Computed values

| compound | space group | system | theory | volume [Å³ per atom] | expt. |
|---|---|---|---|---|---|
| Mn3WP2As2 | Pm | - | PBEsol | 13.4 | - |
| boron phosphide | #42 | - | r²SCAN+rVV10 | 16.8 | BP (F-43m): volume 11.77 Å³/atom (diffraction) |
| WTiO4 | #31 | under 8 GPa | PBEsol | 10.4 | - |
| Ge2Si3 | #160 | biaxial ε∥ = +1.2%, (0001) plane | MACE-MPA-0 (machine-learned potential) | 21.9 | - |
| YCu2GaO4 | #164 | - | PBEsol | 13.1 | - |
| AlCu2InO4 | #164 | - | MACE-MPA-0+D3(BJ) (machine-learned potential) | 11.9 | - |
| Ga2AlAs3 | P3m1 | +2.4% biaxial strain in the (0001) plane | PBEsol | 23.6 | - |
| magnesium silicon arsenide | #33 | - | PET-MAD-S 1.6 (machine-learned potential) | 23.6 | - |
| face-centered cubic nickel | - | - | TPSS | 10.5 | volume 10.94 Å³/atom (293 K, diffraction) |
| CaCdFe4O8 | #160 | - | PBE | 11.9 | - |
| rocksalt vanadium nitride | - | - | SevenNet-0 (machine-learned potential) | 8.8 | volume 8.77 Å³/atom (diffraction) |
| AgCuMn2Sb2 | P-4m2 | +1.5% biaxial strain in the (001) plane | MACE-MPA-0 (machine-learned potential) | 19.0 | - |
| Zn4As2S | P4/mmm | - | optB88-vdW | 20.0 | - |
| Au4InBi | #187 | - | PET-OMat-S (machine-learned potential) | 21.4 | - |
| PtPdGeSi | Pmc21 | -0.8% uniaxial strain along [001] | MACE-MPA-0 (machine-learned potential) | 15.7 | - |
| NaSb | P63/mmc | started as wurtzite | optB88-vdW | 36.7 | NaSb (P21/c): volume 29.80 Å³/atom (diffraction) |